Calculations on TiSi2O6 (space group C2, no. 5) with RPBE yield a calculated band gap of 4.33 eV.
With DFT (PBE), we obtain for WMoS3Se (space group Cm) (+2.25% shear strain between [001] and [010]) a calculated band gap of 0.95 eV.
Calculations on Ba2PbSn3O9 (space group P4/mmm, no. 123) (at 7.5 GPa) with DFT (PBE) yield a calculated band gap of 1.25 eV.
With DFT-LDA, we obtain for In3GaAl2P6 (space group P3m1, no. 156) (+1.12% shear strain between [11-20] and [0001]) a calculated band gap of 0.75 eV.
Calculations on MgZnO2 (space group P4/mmm, no. 123) (-2.25% biaxial strain in the (100) plane, other dimensions held) with revPBE+D3(BJ) yield a calculated band gap of 1.81 eV. Experiment gives MgZnO2 (alloy, P63mc) a band gap of 4.5 eV (film).
Calculations on Mo2Se3Te (space group P3m1, no. 156) (-3% biaxial strain in the (0001) plane, other dimensions held) with PBE+D3(BJ) yield a calculated band gap of 0.59 eV. When Mo2Se3Te (alloy, P63/mmc) is measured, the optical gap is 1.42 eV (1 layer, photoluminescence peak).
Calculations on HgZnSe2 (space group P3m1, no. 156) (at 1 GPa) with PBE0 yield a calculated band gap of 1.40 eV.
With DFT (PBEsol), we obtain for KIn2CP (space group P4mm, no. 99) a calculated band gap of 0.00 eV.